With rev-vdW-DF2, we obtain for GaTeSe5Cl3 (Cm) a computed least direct gap of 1.70 eV.
With HSE06, we obtain for Ba2AuN (R-3m) a computed least direct gap of 1.10 eV.
Calculations on NaTaN2 (R-3m) with HSE06 yield a computed least direct gap of 2.92 eV.
With r2SCAN+rVV10, we obtain for InCrBr3 (P21/c) a computed least direct gap of 1.05 eV.
Experimentally, LiZnAs (F-43m) has a band gap of 1.5 eV (direct) and a density of 4.58 g/cm³ (zincblende). Calculations on half-Heusler LiZnAs (F-43m) with HSEsol yield a computed least direct gap of 1.58 eV, a density of 4.83 g/cm³ and an energy above competing phases of -120 meV/atom.
Calculations on PtAu2Cl4 (C2/m) with HSE06 yield a computed least direct gap of 3.32 eV.
Calculations on TlAlF4 (P4/mmm) with r2SCAN yield a computed least direct gap of 4.85 eV.
With r2SCAN+U, we obtain for Co2Cr2O7 (C2/m) a computed least direct gap of 1.54 eV.
Calculations on HgHfO3 (R-3c) with HSE06 yield a computed least direct gap of 2.81 eV.
With HSE06, we obtain for KNbW2Se6 (P-62m) a computed least direct gap of 1.59 eV.
Calculations on Pa2O5 (R-3m) with HSE06 yield a computed least direct gap of 3.02 eV.
With HSE06, we obtain for Tb2O2Te (I4/mmm) (remark: 4f levels left out) a computed least direct gap of 3.03 eV.
Calculations on phenakite-type Li2BeF4 with r2SCAN yield a computed least direct gap of 8.60 eV.
With HSE06, we obtain for Sn3Br2Cl4 (Pnma) a computed least direct gap of 3.43 eV.
With HSE06, we obtain for RbYbLuF6 (I4mm) a computed least direct gap of 0.90 eV.
With r2SCAN+U, we obtain for NaSrFeF6 (P212121) a computed least direct gap of 4.85 eV.
Calculations on K2FeO3 (P21/c) with r2SCAN yield a computed least direct gap of 1.77 eV.
With r2SCAN, we obtain for CsSbTeO6 (Imma) a computed least direct gap of 1.99 eV.
Experiment gives MgSb2O6 (P42/mnm) an optical gap of 4.05 eV (the middle of three measurements from 3.86 to 4.3 eV, at an unstated temperature). Calculations on MgSb2O6 (P42/mnm) with HSE06 yield a computed least direct gap of 3.20 eV.
With PBE, we obtain for NaCO2 (P21/c) a computed least direct gap of 3.51 eV.
Calculations on Sr2Lu4ZnO9 (C2/m) with HSE06 yield a computed least direct gap of 5.07 eV.
With r2SCAN+rVV10, we obtain for HgCl (Immm) a computed least direct gap of 3.37 eV.
Calculations on BaAlPa2N5 (Immm) with r2SCAN yield a computed least direct gap of 1.45 eV.
With r2SCAN, we obtain for KMnGaAs2 (I-4m2) a computed least direct gap of 0.98 eV.
With HSE06, we obtain for Y6NiCl10 (P-1) a computed least direct gap of 0.95 eV.
With HSE06, we obtain for Sr2CaBr6 (Pnnm) a computed least direct gap of 5.82 eV.
With HSE06, we obtain for Ba2TbSbO6 (Fm-3m) (remark: 4f levels left out) a computed least direct gap of 5.76 eV.
Calculations on LuTeI (R3m) with HSE06 yield a computed least direct gap of 3.17 eV.
With HSE06, we obtain for CaCu2Te2 (P-3m1) a computed least direct gap of 2.21 eV.
Calculations on BaSO4 (I-42m) with PBE yield a computed least direct gap of 5.74 eV.
With r2SCAN, we obtain for In2AlN3 (P63mc) a computed least direct gap of 0.83 eV.
Calculations on CsIrSe2 (R-3m) with HSE06 yield a computed least direct gap of 2.12 eV.